crystal & space group & system & functional & remark & result & observed \\
\hline
AuHO2 & Pmn21 & sheet, 2 layers & rVV10 & - & cleavage energy 0.5 J m⁻² & - \\
InAl$_{3}$N$_{4}$ & Cm & - & GGA-PBE & - & calculated largest energy gap near the Fermi level 2.462 eV; calculated occupied-unoccupied gap 2.462 eV & - \\
CoAgCu$_{2}$ & P4/mmm & (110) face, film 5.7 angstroms in thickness & GGA-PBE & - & WF 4.4 eV & - \\
Hf$_{3}$ZrSe$_{6}$Te$_{2}$ & Pm & neutral Se monovacancy (site 1 of 6), supercell of 24 atoms & PBE+D3(BJ) & - & average nearest-neighbor outward relaxation at the defect site 0.061 Å; max. displacement of host atoms 0.080 Å & - \\
W$_{5}$Mo & Cmmm & (010) face, film 4.5 angstroms in thickness & GGA-PBE & - & γ$_{surf}$ 3.1 J m⁻² & - \\
wurtzite indium phosphide & P6$_{3}$mc & (11$\bar{2}$0) face, film 14.7 angstroms in thickness & HSE06@PBE & - & calculated energy band gap 1.6 eV & InP (P63mc): band gap = 1.42 eV (nanostructure, 300 K, photoluminescence) \\
BiSbSTe$_{2}$ & R3m & free-standing 2D crystal, 2 ML & r²SCAN+rVV10 & doubtful & electron affinity 4.5 eV & - \\
Al$_{3}$P$_{2}$As & Imm2 & - & GGA-PBEsol & - & lattice constant a 3.917 Å; cell parameter along the b axis 11.75 Å; lattice parameter c 5.539 Å & - \\